1. 2H-carborundum in P63mc, #186: PET-OMat-S (machine-learned potential) (remark: without LO-TO splitting) highest zone-center phonon frequency 810 cm-1; vs experiment: SiC (3-layer polytype, F-43m): highest zone-centre phonon 795 cm⁻¹ (Raman)
2. Pb3 S1 Se1 Te1 in P3m1, #156: MACE-MPA-0 (machine-learned potential) volume 31 Å³/atom
3. Mo1 S3 Se5 W3 in Cm, #8, -0.8% biaxial strain in the (100) plane: PET-OMAD-S+D3(BJ) (machine-learned potential) energy relative to the unstrained cell 2.052 meV/atom, mean in-plane stress, positive in tension -2.280 GPa
4. In1 N3 Sc1 Y1 in P3m1, #156, -1.6% biaxial strain in the (11-20) plane: PBEsol computed band gap 1.1 eV
5. C7 Hf3 Nb2 Ti2 in Imm2, #44, +1.5% biaxial strain in the (001) plane, other dimensions held: PBEsol mean distance to the nearest neighbour 2.236 Å, shortest distance from C to its first shell of neighbours 2.184 Å, longest distance from C to its first shell of neighbours 2.310 Å
6. NbTi2Si6 in C222, -0.75% uniaxial strain along [010]: PBEsol density of states within about 0.2 eV of the Fermi level 0.306 states/eV per atom
7. ZrTiO4 (zirconium titanate) in Pc, #7: PBE formation energy -3.2 eV/atom; vs experiment: ZrTiO4 (alloy, Pbcn): formation enthalpy -3.496 eV/atom (298.15 K, oxide-melt solution calorimetry)
8. Ge1 O4 Ti1 in P-421m, #113: rigid-ion Morse (force field) volume 10 Å³/atom
9. Bi1 Na1 Nb1 O6 Sr1 in F-43m, #216, on the lattice of NaBaNbBiO6: r2SCAN computed band gap 0.0 eV
10. Cr2 K1 La1 O6 in P4/mmm, #123, at 8 GPa: PBE net magnetic moment 0.4 μB/atom
11. rock-salt magnesium telluride, started as P3221: PBE+D3(BJ) formation energy -0.8 eV/atom; vs experiment: MgTe (phase not stated): formation enthalpy -50 kcal/mol (298 K)
12. LaAlO3 (lanthanum aluminum oxide) in I4/mcm, #140, +3% biaxial strain in the (001) plane: PBE lowest optical phonon at the zone centre (negative if imaginary) -95.06 cm⁻¹, mean electronic relative permittivity 4.710, long-wavelength refractive index (mean over directions) 2.170, birefringence (extraordinary less ordinary index) 0.020; vs experiment: unstrained LaAlO3 (R-3c): refractive index 2 (single crystal, at 611 nm); unstrained LaAlO3 (phase not stated): electronic permittivity 4